Calculated properties

tantalum pentoxide (Ta2O5) (Pmmn), +1.5% (010) biaxial strain / GGA-PBE / volume per atom: 14.4 Å³/atom; vs expt.: unstrained Ta2O5 (Pmmm): volume = 12.73 Å³/atom (diffraction)
cubic strontium zirconate / GGA-PBE / volume per atom: 14.5 Å³/atom; vs expt.: SrZrO3 (Pnma): volume = 13.79 Å³/atom (diffraction)
Fe2CoAg (Pmmm) / EAM (force field) / GH: 39.90 GPa / Hill-averaged Young's modulus: 108.2 GPa / Voigt-Reuss-Hill Poisson ratio ν_VRH: 0.356 / aggregate compressional wave velocity VP: 4.518 km/s / polycrystalline transverse sound velocity: 2.136 km/s / Debye characteristic temperature from elastic data: 302.6 K
La2NiSiTe6 (P4/mmm) / PET-OMat-S (machine-learned potential) / volume per atom: 29.1 Å³/atom
Hf2TiIrSi4 (Pm), uniaxial [010] strain of -2.25% / GGA-PBEsol / density of states N(E) averaged over approximately EF ± 0.2 eV: 0.414 states/eV per atom / strain energy: 3.951 meV/atom / tension-positive uniaxial stress: -3.603 GPa
Re3Ru5 (Pmm2) / GGA-PBEsol / lattice parameter a: 2.717 Å / unit-cell parameter b: 4.307 Å / lattice constant c: 9.422 Å / density: 16.02 g cm⁻³ / mean distance to the closest neighbouring atom: 2.659 Å
w-boron nitride (P63mc), -3% [11-20] uniaxial strain, lateral dimensions fixed / PBE+D3(BJ) / mean electronic dielectric constant ε∞: 4.588; vs expt.: unstrained BN (phase not stated): electronic permittivity = 4.5 (optical dielectric constant)
InGaN2 (P3m1) / GGA-PBE / calculated Eg^dir: 0.373 eV; vs expt.: In0.5Ga0.5N (alloy, wurtzite, P63mc): band gap = 1.75 eV (film, 295 K, optical absorption)
Nb4AsP3 (Fdd2) / PET-OMAD-S (machine-learned potential) / bulk modulus B0: 172 GPa
FePSe3 (R-3), -1% (0001) biaxial strain / GGA-PBEsol (remark: doubtful) / density of states N(E) averaged over approximately EF ± 0.2 eV: 0.540 states/eV per atom
LaPdGa2 (Cmmm), uniaxial [001] strain of -3% / MACE-MPA-0 (machine-learned potential) / volume per atom: 21.4 Å³/atom
Ca2RhVO6 (P4/mmm) / GGA-PBE / density of states N(E) averaged over approximately EF ± 0.2 eV: 0.448 states/eV per atom